Simulation summary

Calculations on C₈H₁₀FeO₄ in No. 2 with HSE06 yield a computed smallest direct band-gap energy Eg,dir of 3.02 eV.
When PbCrO4 (P21/c) is measured, the band gap is 2.3 eV (monazite, monoclinic P21/n, optical absorption). Calculations on monoclinic lead chromate (using the r²SCAN-relaxed structure) with G₀W₀@HSE06 yield a computed energy gap of 3.48 eV.
With r2SCAN, we obtain for Ta₄AuZnC₂ in No. 187 an electric field gradient (EFG) Vzz at carbon nuclei of 0.14 ×10²¹ V/m².
Calculations on Sr₄Fe₃IrSi₄ in No. 6 with r²SCAN+rVV10 yield an electric field gradient (EFG) Vzz at iridium nuclei of 5.46 ×10²¹ V/m², an Ir-site field-gradient asymmetry parameter of 0.57, a magnitude of CQ(Ir) of 108 MHz and a highest Ir NQR frequency of 56.7 MHz.
In the lab, SiC (6H, P63mc) shows a refractive index of 2.55 (in the basal plane, 300 K, infrared). In the lab, SiC (hexagonal moissanite, P63mc) shows a refractive index of 2.691 (single crystal, at 589 nm, along c). With r2SCAN, we obtain for silicon carbide (SiC) in No. 186 a no of 2.562 and a refractive index for polarisation parallel to the c-axis of 2.603.
Calculations on the interface between TiN(001) and anti-anatase-type Mo₂N(100) with r²SCAN+rVV10 yield an adhesion energy Wad (capped at twice the metal's surface energy) of 3.14 J m-2.
Calculations on LaAu₂ in No. 141 with r2SCAN yield a magnitude of CQ(Au) of 407 MHz and a highest Au NQR frequency of 234 MHz.
Calculations on perovskite calcium hafnate with r2SCAN yield a m*_pol (electron) of 1.8 m_0.
With r²SCAN with HSE06 band edges, we obtain for substitutional Mo on the vanadium site (Mo_V) in Zn₄V₂O₉ in No. 4 (2a position (0.04, 0.7, 0.56), optimal growth conditions for forming this defect) (remark: further charges may be stable) a defect formation energy at mid-gap of -0.38 eV.
With r²SCAN with HSE06 band edges, we obtain for V on Sr's site in BaSr3O4 in Cmmm (site 2b at 0.5 0 0) a trap depth Ec − Et (2+/1+) of 1.20 eV and a trap depth Ec − Et (1+/0) of 0.81 eV.
Calculations on Fr3AuPo in P63/m with r²SCAN+rVV10 yield an electric field gradient (EFG) Vzz at gold nuclei of -49.1 ×10²¹ V/m², an Au-site field-gradient asymmetry parameter of 0.00, a magnitude of CQ(Au) of 649 MHz and a highest Au NQR frequency of 324 MHz.
With r2SCAN, we obtain for Nb4Mn3Fe in Pmmm an energy above the convex hull of 86 meV per atom.
Calculations on Ba₅RhIn in No. 15 with r2SCAN yield an electric field gradient (EFG) Vzz at rhodium nuclei of -3.22 ×10²¹ V/m², a Rh-site field-gradient asymmetry parameter of 0.99, an electric field gradient (EFG) Vzz at indium nuclei of 3.09 ×10²¹ V/m², an In-site field-gradient asymmetry parameter of 0.45, a magnitude of CQ(In) of 57.7 MHz and a highest In NQR frequency of 9.46 MHz.
With r²SCAN+SOC, we obtain for Mg₃FeRh₄ in No. 47 a magnetic anisotropy energy density of 0.046 MJ/m³ and a magneto-crystalline anisotropy energy E_MCA of 0.033 meV per magnetic atom.
Calculations on substitutional W on the Ta site (W_Ta) in BiTa₇O₁₉ in No. 188 (Wyckoff position 2c at (1/3, 2/3, 0)) with r²SCAN with HSE06 band edges yield an E_ZPL (hole capture, initial charge 0) of 3.47 eV, an E_rel (h⁺ capture at q = 0) of 0.74 eV, an average phonon energy for hole capture in charge state 0 of 84 meV, a Huang–Rhys factor (lower bound) for hole capture in the 0 charge state of 8.7, a ΔEb (classical, nonradiative hole capture, q = 0) of 2.53 eV and a free-to-bound emission peak (radiative hole capture, initial q = 0) of 2.73 eV.
With r2SCAN, we obtain for Mg₃AuZn in No. 74 an electric field gradient (EFG) Vzz at gold nuclei of -9.00 ×10²¹ V/m², an Au-site field-gradient asymmetry parameter of 0.47, a magnitude of CQ(Au) of 119 MHz and a highest Au NQR frequency of 61.7 MHz.
Calculations on CrRhPt2 in P4/mmm with r2SCAN yield a lowest unscreened intraband plasma energy over electric-field directions of 6.52 eV and a lowest bulk plasmon energy of 22.20 eV.
With r²SCAN+rVV10 with HSE06 band edges, we obtain for a bilayer with Bi₂Se₃ on top of SnS (remark: unreliable, as it has next to no gap) a conduction band offset of Bi₂Se₃ with respect to SnS of -2.289 eV.
Calculations on the Mössbauer hyperfine parameters of 193Ir in SrIrF₆ in No. 2 with r2SCAN yield a quadrupole splitting ΔEQ of Ir of -6.34 mm/s, an electric field gradient (EFG) Vzz at iridium nuclei of -41.1 ×10²¹ V/m² and an Ir-site field-gradient asymmetry parameter of 0.01.
With r²SCAN+U, we obtain for Zn2VO4 in C2/m a Zn RMS displacement per axis at 298 K of 0.098 Å, a V RMS displacement per axis at 298 K of 0.077 Å and an O RMS displacement per axis at 298 K of 0.087 Å.
Calculations on the Mössbauer hyperfine parameters of 197Au in C₁₇H₁₄AuClN₂ in No. 2 with r²SCAN+rVV10 yield a quadrupole splitting ΔEQ of Au of -6.96 mm/s, an electric field gradient (EFG) Vzz at gold nuclei of -65.6 ×10²¹ V/m² and an Au-site field-gradient asymmetry parameter of 0.04.
Calculations on HfIr₂Cu in No. 123 with r2SCAN yield a magnitude of CQ(Ir) of 242 MHz and a highest Ir NQR frequency of 131 MHz.
Calculations on VRuRhGe in No. 119 with r2SCAN yield a Curie–Weiss θ of 24 K.
Calculations on Mn on W's site in amorphous WO3 (mean over sites) with HSE06 (remark: this method failed its lab check; a learned potential made the glass) yield a trap level Et − Ev (3−/4−) of 3.13 eV and a trap depth Ec − Et (3−/4−) of 0.64 eV.
With r²SCAN+rVV10 with HSE06 band edges, we obtain for P63/mmc TaS2(0001) on Pbca ZnSb(001) (remark: this method failed a lab check: a barrier's change between two metals on one substrate) an n-type SBH of 0.47 eV and a p-type SBH of 0.11 eV.
Calculations on TaCrMn in No. 74 with r²SCAN+SOC yield an orbital magnetic moment of tantalum with spins along [1 0 0.11] of 0.003 μB, an orbital magnetic moment of chromium with spins along [1 0 0.11] of -0.033 μB, an orbital magnetic moment of manganese with spins along [1 0 0.11] of -0.010 μB, an orbital magnetic moment of tantalum with spins along [−0.22 0 1] of 0.004 μB, an orbital magnetic moment of chromium with spins along [−0.22 0 1] of -0.020 μB and an orbital magnetic moment of manganese with spins along [−0.22 0 1] of 0.003 μB.
With r²SCAN+rVV10, we obtain for Cd(OH)Cl in P63mc a √⟨u_c²⟩ of Cl at 298 K of 0.120 Å and an rms vibrational amplitude of chlorine in a direction perpendicular to c at 298 K of 0.126 Å.
With r²SCAN shifted to the HSE06 gap, we obtain for NaCuPaS₃ in No. 63 a direct optical absorption onset E_onset at 10 μm⁻¹ of 3.93 eV.
With r2SCAN, we obtain for CaPt₂Si in No. 180 an electric field gradient (EFG) Vzz at platinum nuclei of 26.6 ×10²¹ V/m² and a Pt-site field-gradient asymmetry parameter of 0.56.
With r²SCAN+rVV10, we obtain for the 197Au Mössbauer spectrum of AuSnSbTe3 in P21/m a quadrupole splitting ΔEQ of Au of -1.10 mm/s, an electric field gradient (EFG) Vzz at gold nuclei of -9.09 ×10²¹ V/m² and an Au-site field-gradient asymmetry parameter of 0.96.
Calculations on CoCr2GeO6 in R3 with r2SCAN yield a Curie temperature of 140 K, a T_MFA of 212 K, an energy width of the spin-wave spectrum of 45 meV, a spin-wave exchange stiffness D of 158 meV Å² and an exchange stiffness of 1.9 pJ/m.
Calculations on Ba3Sr2Bi3 in P63/mcm with r²SCAN+rVV10 yield an energy above the convex hull of 7 meV per atom, a cohesive energy of the solid of 3.40 eV atom⁻¹ and a formation energy E_f calculated with spin–orbit coupling (SOC) of -1.106 eV atom⁻¹.